Simulation summary

Ti4AlN3 [P63/mmc] by DFT (PBEsol) → V/N 11.1 Å^3/atom [measured: volume = 11.33 Å³/atom (diffraction)]
wurtzite BAs [P63mc] by DFT (PBEsol) → ε_s 9.8
TiSi2-type RuAl₂ by AM05 (remark: without LO-TO splitting) → highest-frequency Γ mode without LO–TO splitting 475 cm^-1
TaWNi₃Cu [R3m, #160] by MACE-MPA-0 (machine-learned potential) → single-crystal elastic constant C44 90.63 GPa
LaCoO₃ [Imma, #74], (010) in-plane biaxial strain of -4.5%, no out-of-plane cell relaxation by DFT (PBEsol) → average nearest-neighbor distance 1.954 Å, shortest Co–neighbor distance in the first coordination shell 1.836 Å, longest Co–X distance (X = first-shell neighbor) 1.911 Å
BaPbCu₄O₄ [I4̄m2, #119] by DFT-LDA → calculated bandgap energy 1.40 eV
TaVO₄ [P2₁/c, #14] by RPBE → V/N 11.5 Å^3/atom
TaNbC₂ [R3̄m, #166], -0.5% biaxial strain parallel to (0001) by DFT-LDA → lattice strain perpendicular to the (0001) planes 0.384 %
La₂LuAl₃O₉ [Cmmm, #65], under 6 GPa by DFT (PBE) → calculated lowest direct band-gap energy E_dir 3.642 eV
HfZr₃Nb₂N₆ [P3m1, #156], -0.5% biaxial strain parallel to (0001) by DFT (PBEsol) → N(E) within ~0.4 eV of E_F 0.373 states/eV per atom, mean in-plane normal stress in the tension-positive convention -2.437 GPa
1T-PtS₂, -1.2% biaxial strain parallel to (0001) by rev-vdW-DF2 → V/N 18.2 Å^3/atom [measured: unstrained PtS2 (P-3m1): volume = 18.26 Å³/atom (diffraction)]
AgGaSTe [R3m] by DFT (PBEsol) → density 6.847 g/cm^3, average nearest-neighbor distance 2.663 Å, a-axis length 3.764 Å, lattice parameter c 20.00 Å, Ga-site bond length averaged over the 6 nearest neighbours 2.694 Å
Mg₂SSe [R3m, #160] by PBE0@PBE → calculated lowest direct band-gap energy E_dir 4.371 eV
alpha-Ta₂C, (0001) in-plane biaxial strain of -1.5%, no out-of-plane cell relaxation by DFT (PBEsol) → average nearest-neighbor distance 2.161 Å, shortest Ta–neighbor distance in the first coordination shell 2.161 Å, longest Ta–X distance (X = first-shell neighbor) 2.161 Å
Ti3Pt3Ge2Si [P3m1], -0.5% biaxial strain in the (0001) plane by PET-OMat-S (machine-learned potential) → V/N 17.5 Å^3/atom
α-LiAlO₂ [R3̄m, #166], -0.5% biaxial strain parallel to (0001) by PET-OMat-S (machine-learned potential) → strain energy per atom 0.604 meV per atom, mean in-plane normal stress in the tension-positive convention -2.394 GPa